compound, space group, case, lab value, functional, remark, calculated band gap [eV]
ZnS, "P3m1, no. 156", -, "ZnS (phase not stated): band gap = 3.68 eV (300 K, direct)", HISS, -, 3.96
FeRh3Al2, P4/mmm, -3% uniaxial strain along [100], -, HSE06, -, 0.00
In6GaAlAs8, "R3m, no. 160", same cell size and shape as In6GaAlP8, -, PBEsol, -, 0.16
Mg2ZnS3, "Cc, no. 9", -, -, HSE06, -, 4.10
TiRhPt, "P63/mmc, no. 194", -, -, HSE06, -, 0.00
Cd3ZnO4, P-43m, -1% biaxial strain in the (110) plane, "unstrained Cd3ZnO4 (alloy, Fm-3m): optical gap = 2.8 eV", HSE06, -, 1.21
K3RbCdAs2, "R3m, no. 160", -, -, PBEsol0, -, 1.73
ZnN6, "C2, no. 5", (001) plane strained biaxially by -0.8%, -, r2SCAN, -, 3.91
Al4PSb3, "P3m1, no. 156", -, -, LDA, doubtful: the gap is so narrow that the bands may be crossed or inverted, 0.12
HfZr2NbN4, "P3m1, no. 156", -, -, HSE06, -, 0.00
As2S2Se, R3m, on the lattice of Sb2S2Se, "unstrained As2S2Se (amorphous): optical gap = 1.79 eV (298 K, glass; edge at 15% transmission, 0.178 cm thick (absorption about 8 cm-1), optical transmission)", HSE06+D3(BJ), -, 0.63
AuAlS2, "I4/mcm, no. 140", same cell size and shape as InAlS2, -, HSE06, -, 0.00